Br2 I1 Pb1 Tl1 (space group Cmc21, no. 36) by HSE06 => E_f -0.97 eV per atom
Hf2 In1 Mo1 (space group P4/mmm, no. 123) by r2SCAN => E_f -0.28 eV per atom
Ba1 Ga3 Pt2 Sr1 (space group Cm, no. 8) by HSE06 (remark: doubtful: it includes the strain energy of another functional's geometry) => E_f -0.80 eV per atom
AsSb (space group Fm-3m) by MACE-MPA-0 (machine-learned potential) (remark: doubtful: it includes the strain energy of another functional's geometry) => E_f 0.05 eV per atom
Ga1 Sb1 (space group P2/m, no. 10) by RPA@r²SCAN (remark: doubtful: it includes the strain energy of another functional's geometry) => E_f 0.19 eV per atom [expt.: Ga1 Sb1 (F-43m): formation enthalpy = -41.9 kJ/mol]
Al5 Co3 Ge1 Ru3 (space group Cmm2, no. 35) by r2SCAN => E_f -0.58 eV per atom
Be1 Hg3 S4 (space group P-43m, no. 215) by r2SCAN => E_f -0.44 eV per atom
Cd2 Hg5 S7 (space group R3m, no. 160) by HSE06 (remark: doubtful: it includes the strain energy of another functional's geometry) => E_f -0.36 eV per atom
Ca1 O4 Sn1 Sr1 (space group Cmcm, no. 63) by HSE06 => E_f -2.44 eV per atom
Cs2 Se4 U1 (space group I4/mmm, no. 139) by r²SCAN+D4 => E_f -1.36 eV per atom
As2 Cr1 (space group P-6m2, no. 187) by SCAN => E_f 0.03 eV per atom
Na1 O4 U1 (space group R-3m, no. 166) by HSE06 => E_f -2.49 eV per atom
Ag7 Ni2 (space group Fmmm, no. 69) by WC (remark: doubtful: it includes the strain energy of another functional's geometry) => E_f 0.17 eV per atom
Ge1 P4 S7 (space group P-3m1, no. 164) by vdW-DF3-opt1 => E_f -0.14 eV per atom
W2CoNiAl4 (space group P4mm) by rVV10 (remark: doubtful: it includes the strain energy of another functional's geometry) => E_f -0.25 eV per atom
Au1 V1 (space group P4/mmm, no. 123) by SCAN (remark: doubtful: it includes the strain energy of another functional's geometry) => E_f -0.06 eV per atom